{"formula": "Br2Hg", "sg": "Cmc21, No. 36", "case": "pressurized to 4.5 GPa", "experiment": "Br2Hg (Cmc21) at ambient pressure: band gap 3.3 eV", "xc": "r²SCAN+D3(BJ)", "remark": "doubtful", "calculated direct gap Eg,dir [eV]": 1.990}
{"formula": "NiCo2S4", "sg": "Fd-3m", "xc": "GGA-PBEsol", "V/N [Å3/atom]": 13.9}
{"formula": "AlB2-type B2Mo", "experiment": "volume 8.14 Å³/atom (diffraction)", "xc": "r²SCAN", "V/N [Å3/atom]": 8.8}
{"formula": "In2Mg3Pt2", "sg": "R-3m, No. 166", "xc": "GGA-PBEsol", "compression modulus [GPa]": 95}
{"formula": "ZrIr2SiGe", "sg": "I4mm", "case": "-4.5% uniaxial strain along [001]", "xc": "PET-MAD-S 1.6 (machine-learned potential)", "strain energy [meV/atom]": 31.68, "σ (uniaxial, tension positive) [GPa]": -13.22}
{"formula": "NbO8Si3", "sg": "Cmmm, No. 65", "xc": "HSE", "density of states within about 0.4 eV of the Fermi energy [states/eV per atom]": 0.087}
{"formula": "NbSe2", "sg": "C2/m, No. 12", "xc": "optB88-vdW", "remark": "doubtful: it includes the strain energy of another functional's geometry", "E_form [eV atom⁻¹]": -0.85}
{"formula": "Al2FeIr2MnTi2", "sg": "P-4m2, No. 115", "xc": "rVV10", "minimum optical phonon frequency ω_min at the Γ point (imaginary modes negative) [cm^-1]": 121.3}
{"formula": "HfTiAg", "sg": "I4mm", "xc": "r²SCAN", "E_form [eV atom⁻¹]": -0.07}
{"formula": "Br4CsCu2Tl", "sg": "I222, No. 23", "xc": "r²SCAN", "density [g/cm^3]": 4.671, "mean nearest-neighbor separation [angstrom]": 2.551, "unit-cell edge length a [angstrom]": 7.859, "cell length b [angstrom]": 8.413, "unit-cell edge length c [angstrom]": 8.430, "Br-site bond distance averaged over the first neighbor shell [angstrom]": 2.259}
{"formula": "anti-NiAs-type BRh", "xc": "r²SCAN", "minimum optical phonon frequency ω_min at the Γ point (imaginary modes negative) [cm^-1]": 210.1}
{"formula": "Br2FeI2Li", "sg": "C2, No. 5", "case": "(001) in-plane biaxial strain of -1.5%", "xc": "HSE", "directional harmonic mean hole mass ⟨1/mh*⟩⁻¹ [m_e]": 2.221, "max. atomic spin moment ms [μB]": 3.960, "strain energy [meV/atom]": 0.577, "direction-averaged in-plane stress σip (positive for tension) [GPa]": -0.165}
{"formula": "Ge7S5Se2", "sg": "R-3m, No. 166", "xc": "HSE", "remark": "doubtful: it includes the strain energy of another functional's geometry", "E_form [eV atom⁻¹]": -0.11}
{"formula": "AsBiTl2", "sg": "I-42d, No. 122", "case": "in the In2AsBi lattice", "xc": "r²SCAN+rVV10", "density of states within about 0.2 eV of the Fermi energy [states/eV per atom]": 0.104}
{"formula": "GaIn5Te8", "sg": "I-4, No. 82", "case": "-3% [001] uniaxial strain", "xc": "GGA-PBEsol", "V/N [Å3/atom]": 31.3}
{"formula": "S5Tl2", "sg": "C2/m, No. 12", "xc": "GGA-PBEsol", "remark": "doubtful: the gap is so narrow that the bands may be inverted", "directional harmonic mean hole mass ⟨1/mh*⟩⁻¹ [m_e]": 0.293}
{"formula": "IrRhTa6", "sg": "Pm-3, No. 200", "xc": "GGA-PBEsol", "compression modulus [GPa]": 252}
{"formula": "CoPdPtTe6", "sg": "P312, No. 149", "xc": "RPA@r²SCAN", "remark": "doubtful: it includes the strain energy of another functional's geometry", "E_form [eV atom⁻¹]": -0.31}
{"formula": "FeCo3", "sg": "P4/mmm", "case": "on the lattice of FeRu3", "xc": "r²SCAN", "total magnetic moment per atom [μB/atom]": 1.38}
{"formula": "Al3CrO8Zn2", "sg": "R-3m, No. 166", "xc": "PET-OMat-S (machine-learned potential)", "compression modulus [GPa]": 185}
{"formula": "Co4Ga3Zn", "sg": "P4/mmm, No. 123", "xc": "BEEF-vdW", "E_form [eV atom⁻¹]": -0.21}
{"formula": "Ba3GeS4", "sg": "P4/mmm", "xc": "HSE", "E_onset (α = 10 μm⁻¹) [eV]": 2.232, "reflectance R at λ = 589 nm [%]": 26.45, "RI at 589 nm": 3.116, "RI at 193 nm": 2.057, "extinction coefficient at 193 nm": 0.869}
{"formula": "ZrSnSSe3", "sg": "Cm", "xc": "HSE", "remark": "doubtful", "calculated electronic band gap [eV]": 0.23}
{"formula": "α-Bi2O5Se", "experiment": "volume 15.91 Å³/atom (293 K, diffraction)", "xc": "MACE-MPA-0+D3(BJ) (machine-learned potential)", "V/N [Å3/atom]": 16.1}
{"formula": "AgAlSc4Se8", "sg": "P-42m, No. 111", "xc": "GGA-PBEsol", "Debye temperature from elastic constants [K]": 113.0}
{"formula": "MgS2Zn", "sg": "P-4m2, No. 115", "case": "+1.5% biaxial strain parallel to (001), zero out-of-plane strain", "xc": "evGW0@PBEsol", "calculated electronic band gap [eV]": 4.07}
{"formula": "Co2NiPt2", "sg": "R3m", "xc": "HSE", "V/N [Å3/atom]": 13.6}
{"formula": "WRu4Al3", "sg": "I4/mmm", "xc": "r²SCAN", "V/N [Å3/atom]": 13.7}
{"formula": "Li2RbSeTeTl", "sg": "Pm, No. 6", "xc": "r²SCAN", "directional harmonic mean hole mass ⟨1/mh*⟩⁻¹ [m_e]": 0.616}
{"formula": "As4B2GaIn", "sg": "P1, No. 1", "case": "(001) in-plane biaxial strain of -0.75%", "xc": "r²SCAN", "longest In bond length in the first coordination shell [angstrom]": 2.538, "strain component in the direction normal to (001) [%]": 0.620}
{"formula": "BaMg4O6Sr", "sg": "C2/m, No. 12", "xc": "HSE", "calculated direct gap Eg,dir [eV]": 3.963}
{"formula": "B2Co3Zn2", "sg": "Cmmm, No. 65", "xc": "r²SCAN", "remark": "doubtful", "compression modulus [GPa]": 176}